Simulation summary

DFT (PBEsol) gives Ti3VO8 (No. 65) (ε_biax = +2.4% in the (001) plane) a net magnetic moment μ of 0.08 μ_B/atom.
DFT (PBE) predicts that Zn2Cd2O3S (No. 123) has a cell volume per atom of 13.6 Å³/atom.
DFT (PBEsol) gives NiCuAl2 (No. 123) (ε_biax = +2.4% in the (001) plane) (remark: doubtful) an ε⊥ (normal to the (001) plane) of -3.225 %.
rev-vdW-DF2 gives trigonal Se (No. 152) a calculated energy band gap of 0.62 eV. Measurements on it find a band gap of 1.8 eV (298 K).
DFT (PBEsol) predicts that a sheet of InGaSSe (remark: doubtful) has an IP of 5.78 eV.
DFT (PBE) predicts that ScZnInO4 (No. 160) has a calculated energy band gap of 1.76 eV.
DFT (LDA) predicts that α-Ti (P63/mmc) (remark: doubtful) has an average band velocity magnitude at EF of 2.537 10⁵ m/s.
CHGNet 0.3.0 (machine-learned potential) gives TaCrC2 (No. 187) (at a pressure of 10 GPa) a cell volume per atom of 11.1 Å³/atom.
rigid-ion Morse (force field) gives ScAlO3 (No. 8) a cell volume per atom of 11.2 Å³/atom. When ScAlO3 (Pnma) is measured, the volume is 9.30 Å³/atom (293 K, diffraction).
DFT (PBEsol) gives Sc12MnCoTe4 (No. 189) (ε_biax = +2.25% in the (0001) plane) a cell volume per atom of 21.5 Å³/atom.
AM05 predicts that BaSrHf2O6 (No. 123) has a CBM effective mass of 0.46 m_e.
DFT (PBE) gives ScAlN2 (No. 123) a GH of 166.2 GPa, a polycrystalline Young's modulus (Hill) of 395.8 GPa, a second-order elastic constant C11 of 462.1 GPa, a second-order elastic constant C12 of 50.84 GPa and a second-order elastic constant C13 of 130.7 GPa.
PET-MAD-S 1.6 (machine-learned potential) predicts that Cd2Zn3SeTe4 (No. 44) has a cell volume per atom of 29.8 Å³/atom.
DFT (PBE) gives InGaAl2N4 (No. 121) ([100], [001] shear strain component = +2.25%) a strain energy per atom of 2.549 meV atom⁻¹ and a shear stress τ of 2.996 GPa.
HSE06@PBE predicts that gamma-Si3N4 has a calculated direct gap Eg,dir of 4.730 eV. Experimentally, it has a band gap of 5.05 eV.
PET-OMat-S (machine-learned potential) predicts that SnSi5C4Ge2 (P3m1) (-0.5% uniaxial strain along [1-100]) has a cell volume per atom of 14.5 Å³/atom.
HSE06@PBE predicts that LiInO2 (No. 141) (ε_biax = -3% in the (001) plane) has a calculated direct gap Eg,dir of 4.151 eV.
GW (G0W0 from PBEsol) gives cubic K2PtBr6 (No. 225) a calculated energy band gap of 2.88 eV.
SevenNet-0 (machine-learned potential) predicts that CdMnTe2 (No. 156) (remark: not the ground state; without LO-TO splitting) has a highest-frequency Γ mode without LO–TO splitting of 165 1/cm.
revTPSS gives WIrO4 (No. 65) (uniaxial [010] strain of -2.4%, laterally clamped) a calculated energy band gap of 0.00 eV.
DFT (PBEsol) gives zinc blende ZnS (No. 216) (+2% uniaxial strain parallel to [111]) a static k value of 9.1. When unstrained ZnS (β, F-43m) is measured, the static permittivity is 8.3.
DFT (PBEsol) gives GaAlP2 (No. 115) a harmonic mean of the directional hole effective masses of 0.272 m_e.
AM05 predicts that MoAg (No. 123) (+2.4% biaxial strain parallel to (001), zero out-of-plane strain) has a calculated energy band gap of 0.00 eV.
DFT (PBEsol) predicts that SnC (No. 186) has an enthalpy of formation of 0.75 eV per atom.
DFT (PBE) predicts that zinc blende AlN (ε_biax = -0.8% in the (001) plane) has a static k value of 8.6. Experiment gives AlN (F-43m) a static permittivity of 8.07 (film, from the ellipsometric dielectric function).
r2SCANh predicts that SnSSe (P3m1) (+1.6% biaxial strain in the (0001) plane, other dimensions held) has a calculated energy band gap of 1.25 eV. When SnSSe (alloy, P-3m1) is measured, the band gap is 1.59 eV (nanostructure, diffuse reflectance).
MACE-MPA-0 (machine-learned potential) gives Zr2V3Mn (No. 166) a GH of 40.72 GPa, a polycrystalline Young's modulus (Hill) of 111.1 GPa, a second-order elastic constant C11 of 194.7 GPa, a second-order elastic constant C12 of 98.90 GPa, a second-order elastic constant C13 of 113.6 GPa and a second-order elastic constant C33 of 190.4 GPa.
DFT (PBEsol) predicts that In2GaAlO6 (No. 187) (ε_biax = +1.2% in the (0001) plane) has a frequency of the lowest Γ-point optical mode (negative values denote imaginary frequencies) of 87.82 1/cm, an average ε∞ of 4.282, a static refractive index n(0) averaged over directions of 2.069 and a birefringence (ne − no) of -0.023.
B3PW91 gives SnPbSSe (Pm) (-2.25% uniaxial strain along [010]) a calculated direct gap Eg,dir of 1.776 eV.
LDA+SOC predicts that Sc2YAlN4 (P4/mmm) (remark: doubtful: the gap is so narrow that the bands may be crossed or inverted) has a calculated energy band gap of 0.05 eV.
DFT (PBE) predicts that CoNiTe2 (P-3m1) (+2% uniaxial strain along [0001], other dimensions held) has a frequency of the lowest Γ-point optical mode (negative values denote imaginary frequencies) of 86.98 1/cm.
PBE+D3(BJ) gives HfPtS4 (No. 10) (ε_biax = -2.4% in the (100) plane) a strain energy per atom of 11.31 meV atom⁻¹ and an average in-plane stress (σxx + σyy)/2 (tensile > 0) of -3.824 GPa.